Calculated properties

## Sr4IrAg3 (R-3m)
HSE06 results
E_f: -0.16 eV atom⁻¹

## TaCo (Pm-3m, No. 221), ε_biax = -3% in the (001) plane
r2SCAN results
remark: not the ground state; doubtful
cell volume per atom: 14.1 Å^3/atom

## FePd3Ni4 (I4/mmm, No. 139)
r2SCAN results
polycrystalline transverse sound velocity: 2.886 km s⁻¹
elastic-constant Debye temperature T_D: 414.3 K

## Pt2Ni3B2 (C2/m, No. 12)
PET-OMat-S (machine-learned potential) results
cell volume per atom: 10.7 Å^3/atom

## Ca2SnO4 (Pbam), +1.5% biaxial strain in the (001) plane
PET-MAD-S 1.6 (machine-learned potential) results
cell volume per atom: 13.3 Å^3/atom
expt.: unstrained Ca2SnO4 (Pbam): volume 13.02 Å³/atom (diffraction)

## CoNi3 (P4/nmm)
PET-OMat-S (machine-learned potential) results
modulus of rigidity (Hill average): 94.57 GPa
modulus of elasticity (Hill average): 243.9 GPa
single-crystal elastic constant C11: 350.0 GPa
single-crystal elastic constant C12: 78.57 GPa
single-crystal elastic constant C13: 153.3 GPa
single-crystal elastic constant C33: 268.6 GPa

## CaSnCl4 (C2/m, No. 12)
rev-vdW-DF2 results
cell volume per atom: 28.6 Å^3/atom

## CdIn4Se7 (C2/c, No. 15), constrained to the CdGa4Se7 lattice
PBEsol results
calculated lowest direct band-gap energy E_dir: 0.387 eV

## Co6LiZnGa4 (I4/mmm, No. 139), ε_biax = -0.5% in the (100) plane
SG4 results
average DOS within approximately ±0.4 eV of the Fermi level: 0.884 states/eV per atom

## GePtO4 (I4_1md, No. 109)
r2SCAN results
cell volume per atom: 10.2 Å^3/atom

## Ru5NiSi6 (C2/m, No. 12), +1% [010] uniaxial strain
r2SCAN results
cell volume per atom: 12.3 Å^3/atom

## Mn7Pd9 (I4/mmm, No. 139)
BEEF-vdW results
remark: not the ground state
total magnetic moment per atom: 1.95 Bohr magnetons per atom

## Co3Pt (I4/mmm, No. 139), -4.5% [001] uniaxial strain
AM05 results
total magnetic moment per atom: 1.41 Bohr magnetons per atom

## TaNb2Ni2Al7 (Cm, No. 8), -1.5% [010] uniaxial strain
optB86b-vdW results
average DOS within approximately ±0.4 eV of the Fermi level: 0.602 states/eV per atom

## Cu4CdSn (C2/m)
PET-MAD-S 1.6 (machine-learned potential) results
remark: without LO-TO splitting
highest optical phonon frequency at Γ: 197 cm^-1

## CuAl2S3I (Cm, No. 8), +3% [100] uniaxial strain
PET-MAD-S 1.6 (machine-learned potential) results
cell volume per atom: 22.8 Å^3/atom

## InAl5P2As4 (Cm, No. 8)
r2SCAN results
harmonic mean of the directional hole effective masses: 0.296 m₀

## Ru3Ni3Ge2Si2 (Cm), +0.5% biaxial strain in the (010) plane
HSE06 results
calculated band gap E_g: 0.00 eV

## TiW2CrN2 (P4mm, No. 99)
PBEsol+DMFT results
calculated band gap E_g: 0.00 eV

## V2Al5Fe (P-4m2, No. 115)
PBEsol results
remark: not the ground state
average DOS within approximately ±0.2 eV of the Fermi level: 0.748 states/eV per atom
spin polarization near E_F: 3.27 %
largest atomic spin magnetic moment: 2.047 Bohr magnetons

## ScHfNO2 (I2_12_12_1, No. 24)
HSE06 results
calculated lowest direct band-gap energy E_dir: 4.040 eV
harmonic mean of the directional hole effective masses: 0.885 m₀

## rutile molybdenum(IV) oxide (P4_2/mnm, No. 136)
r2SCAN results
remark: doubtful: the cells may differ in a second way, such as a distortion that only some of them made, so their differences needn't come from the stated change
average DOS within approximately ±0.2 eV of the Fermi level: 0.201 states/eV per atom
spin polarization near E_F: 100 %
largest atomic spin magnetic moment: 1.860 Bohr magnetons

## Sc5P4S (I4/mmm, No. 139)
r2SCAN results
E_f: -1.84 eV atom⁻¹

## dibismuth triselenide (P31c, No. 159), ε_biax = +1% in the (10-10) plane
HSE06 results
remark: doubtful
harmonic mean of the directional hole effective masses: 0.518 m₀
expt.: unstrained Bi2Se3 (R-3m): hole mass 0.25 m_e (cyclotron mass, B perpendicular to c)